Simulation summary

crystal, space group, system, method, remark, volume [Å³ per atom], measured
Cu2CdWO4, I4mm, -, BLYP, -, 17, -
HfNiGe, F-43m, -, DFT-PBE, -, 17, -
CuAu-I AlInAs2, -, -, PBEsol+D3, -, 25, -
W4Mo3N7, P3m1, -, DFT-PBEsol, -, 10, -
Sr2NiTeO6, I4/m, uniaxial strain ∥ [001]: -0.5%, DFT (r2SCAN), not the ground state, 12, unstrained Sr2NiTeO6 (C2/m): volume 12.33 Å³/atom (diffraction)
zinc silicon diphosphide (ZnSiP2), Ama2, -, DFT (r2SCAN), -, 19, -
hafnium(IV) carbide (HfC), R3m, -, DFT-PBEsol, -, 15, -
VMo2TaC4, R3m, -4.5% biaxial strain in the (10-10) plane, DFT-PBE, -, 10, -
Na2MgCd, P63/mmc, -, DFT (LDA), -, 26, -
ScInCd2Al2O8, Pm, at 6 GPa, DFT-PBE, -, 12, -
GaAlP2, P3m1, -, DFT-PBEsol, -, 20, -
Ruddlesden-Popper Sr2ZrO4, -, under biaxial strain of -1.5% in the (001) plane, PET-OMat-S (machine-learned potential), -, 15, -
GaSnP2, R-3m, at p = 7.5 GPa, DFT (r2SCAN), -, 18, -
Ti3Nb3Al2C4, P-3m1, under biaxial strain of +1% in the (0001) plane, DFT-PBEsol, -, 13, -
cubic perovskite rubidium trifluoromanganate, -, -, CHGNet 0.3.0 (machine-learned potential), -, 16, -
TiNbN2, P4/mmm, uniaxial strain ∥ [100]: +1%, rVV10, -, 11, -
Mo2CoS4, C2/m, under biaxial strain of -0.75% in the (010) plane, GFN1-xTB (tight binding), -, 16, unstrained Mo2CoS4 (C2/m): volume 15.82 Å³/atom (diffraction)
n = 2 Ruddlesden–Popper Sr3Ti2O7, -, -, PET-OMAD-S (machine-learned potential), -, 13, volume 12.92 Å³/atom (diffraction)
elemental thallium (Tl), P63/mmc, -, PET-MAD-S 1.6 (machine-learned potential), -, 30, "volume 28.57 Å³/atom (297 K, diffraction)"
V3RuCo2Si3, Imm2, +1.2% biaxial strain in the (001) plane, CHGNet 0.3.0 (machine-learned potential), -, 15, -
NbMoN2, P-3m1, at 15 GPa, PET-OMAD-S (machine-learned potential), -, 10, -
Cs2LiAsBr6, P4/mmm, -, DFT-PBEsol, -, 31, -
Ta6HfSiC4, P-6m2, -, DFT-PBE, -, 14, -
Au3In, Pmmn, -, DFT-PBE, -, 19, volume 17.98 Å³/atom (diffraction)
HfZrTi2Si4, Pmmm, -, DFT (r2SCAN), -, 16, -
CuPt-ordered In2PAs, R3m, +0.5% uniaxial strain along [0001], DFT-PBEsol, -, 27, -
LiSnO3, P4mm, -, DFT-PBE, -, 14, -
CsK, Pm-3m, under biaxial strain of -3% in the (001) plane, DFT (r2SCAN), -, 98, -
Ba4SbNbS8, C2/m, -, DFT-PBE, -, 28, -
TiAlAs, Fdd2, under biaxial strain of +3.6% in the (001) plane, optB88-vdW, -, 17, -
Mn3Co3Sn2, Amm2, under biaxial strain of -3% in the (001) plane, CHGNet 0.3.0 (machine-learned potential), -, 14, -
Sr2AlNbO6, I4/m, -, revTPSS, -, 12, -